First-principles data

Calculations on an isolated sheet of hexagonal GaTe (N = 4 layers) with PBE+D3 yield a VBM depth below vacuum of 4.58 eV. Experimentally, GaTe (C2/m) has an ionisation energy of 4.95 eV. With DFT-PBE, we obtain for trigonal CoCuSn2 [P-3m1, No. 164] (remark: doubtful: it includes the strain energy of another functional's geometry) a ΔHf of -0.01 eV/atom. With GLLB-SC, we obtain for an isolated sheet of Pt4Se3STe4 a hole effective mass (harmonic mean over directions) of 0.755 mₑ. Calculations on perovskite-type LaRh3B with DFT-r2SCAN (remark: doubtful) yield an electronic DOS in a window of about ±0.4 eV centered on the Fermi energy of 0.521 states/eV per atom. Calculations on orthorhombic ordered AlP0.75Sb0.25 [Pmm2, No. 25] with PET-OMAD-S (machine-learned potential) yield a ΔHf of -0.42 eV/atom. With DFT (LDA), we obtain for the (001) surface of beta-FeB [Pnma] (4.0 Å film) (remark: doubtful: it includes the strain energy of another functional's geometry) a surface energy per unit area of 3.59 J/m². With DFT-PBE, we obtain for triclinic Li2CuMo2O8 [P-1, No. 2] a net spin moment of 0.08 μ_B/atom. With DFT-PBEsol, we obtain for monoclinic TiNb2TaC4 [P2/m, No. 10] an electronic DOS in a window of about ±0.4 eV centered on the Fermi energy of 0.331 states/eV per atom. Calculations on trigonal Ca2Mg2CdCuS6 [P31m, No. 157] with PET-OMat-S (machine-learned potential) yield a volume of 22.0 Å³/atom. With r2SCAN+rVV10, we obtain for Au substituting for Zn in Mg2ZnO3 [P2/m] (1 in 8) a calculated widest DOS gap near the Fermi level EF of 1.132 eV and a calculated occupied-unoccupied gap of 0.499 eV. Calculations on monoclinic Hf2MnAs2 [Cm, No. 8] with SevenNet-l3i5 (machine-learned potential) yield a ΔHf of -0.73 eV/atom. Calculations on CsCl-type CsH [Pm-3m, No. 221] with PBE+D3(BJ) (remark: doubtful: it includes the strain energy of another functional's geometry) yield a ΔHf of -0.18 eV/atom. Experimentally, CsH (NaCl type, Fm-3m) has a formation enthalpy of -11.92 kcal/mol. With PW91, we obtain for the (110) facet of chalcopyrite CuGaSe2 (slab thickness = 5.9 Å) (remark: doubtful: it includes the strain energy of another functional's geometry) a surface energy per unit area of 0.35 J/m². With PET-OMAD-S (machine-learned potential), we obtain for cubic ZrB12 [Fm-3m, No. 225] a volume of 7.7 Å³/atom. In experiments on ZrB12 (Fm-3m), the volume is 7.81 Å³/atom (140 K, diffraction). With SevenNet-0 (machine-learned potential), we obtain for the (010) surface of Ti9Se2 [Pbam] (23.0 Å film) a surface energy per unit area of 1.23 J/m². Calculations on an isolated sheet of monoclinic HfZrS3Te [Cm, No. 8] (N = 2 layers) with DFT-PBE (remark: doubtful) yield an electronic DOS in a window of about ±0.2 eV centered on the Fermi energy of 0.110 states/eV per atom. Calculations on the (110) facet of orthorhombic SnSSe [Imma, No. 74] (slab thickness = 8.0 Å) with DFT-r2SCAN yield a calculated bandgap energy of 1.00 eV. As measured, SnSSe (alloy, P-3m1) has a band gap of 1.59 eV (nanostructure, diffuse reflectance). With r2SCAN+D3(BJ)-ATM, we obtain for the (100) facet of tetragonal ZrAgZnC2 [I-4m2, No. 119] (slab thickness = 8.1 Å) (remark: doubtful) a work function Φ of 4.22 eV. With DFT-PBEsol, we obtain for the neutral point defect Va_La in rhombohedral LaOF (24-atom host supercell) a net spin magnetisation per cell of 3 μB and a maximum site-projected spin moment of 0.554 μB. Calculations on the (100) facet of orthorhombic Al3Sb2P [Cmc21, No. 36] (slab thickness = 12.5 Å) with DFT-PBEsol yield a VBM depth below vacuum of 5.16 eV. With WC, we obtain for tetragonal ordered CdTe0.5Se0.5 [P-4m2, No. 115] (remark: doubtful: it includes the strain energy of another functional's geometry) a CdTe–CdSe mixing energy (F-43m endmembers as reference) of 13.79 meV per atom. With DFT (LDA), we obtain for Al3N2P [P3m1] an electronic DOS in a window of about ±0.4 eV centered on the Fermi energy of 0.054 states/eV per atom. With DFT (LDA), we obtain for the (11-20) facet of rhombohedral SrLi4CTe [R3m, No. 160] (slab thickness = 10.6 Å) (remark: doubtful: the cells may differ in a second way, such as a distortion that only some of them made, so their differences needn't come from the stated change) an E_vac − E_CBM of 2.19 eV. With DFT-r2SCAN, we obtain for monoclinic SnGe5C6 [Cm, No. 8] a ΔHf of 0.42 eV/atom. With DFT-r2SCAN, we obtain for monoclinic Sn3Ge3Se2STe3 [Cm, No. 8] a ΔHf of -0.21 eV/atom. With revPBE+D3(BJ), we obtain for AuGaS2 [R3m] (remark: doubtful: it includes the strain energy of another functional's geometry) a ΔHf of -0.30 eV/atom. Calculations on the point defect P_Se (site 2 of 3) in monoclinic BiSb3Se3Te3 [Cm, No. 8] (1 of 9 replaced) with PBE+D3 yield a calculated widest DOS gap near the Fermi level EF of 0.319 eV and a calculated occupied-unoccupied gap of 0.000 eV. Calculations on the (101) surface of Bi2O2Se [I4/mmm] (11.1 Å film) with r2SCAN+D4 yield a VBM depth below vacuum of 4.74 eV. Experimentally, Bi2O2Se (I4/mmm) has an ionisation energy of 5.1 eV (n-type, valence band level). With revPBE, we obtain for a neutral In-on-Ga antisite in hexagonal InGaO3 [P63/mmc] (30-atom cell, from the pure elements) (remark: doubtful: it includes the strain energy of another functional's geometry) an energy of formation of 1.80 eV. Calculations on the (010) facet of monoclinic ordered Si0.5Sn0.5 [Cm, No. 8] (d_slab = 4.2 Å, hydrogen termination) with DFT-PBEsol yield a surface energy γ relative to the bulk crystal and gas-phase H2 of 0.264 J/m². With DFT-r2SCAN, we obtain for the point defect Sn_Ga in orthorhombic Ga2AlN3 [Imm2, No. 44] (with 10% tin) a unit-cell parameter a of 3.183 Å, a lattice constant b of 9.555 Å, a unit-cell edge length c of 4.498 Å, a mean distance between the dopant and its 4 nearest neighbours of 2.103 Å and a per-atom volume change ΔV/V0 of 3.163 %. Calculations on the neutral point defect Va_Pb in cubic Ta6SnPb [Pm-3, No. 200] (32-atom host supercell) with DFT-PBEsol (remark: doubtful: the average over energy may be far from the value at the Fermi level itself, and can even change the other way) yield an electronic DOS in a window of about ±0.4 eV centered on the Fermi energy of 1.016 states/eV per atom.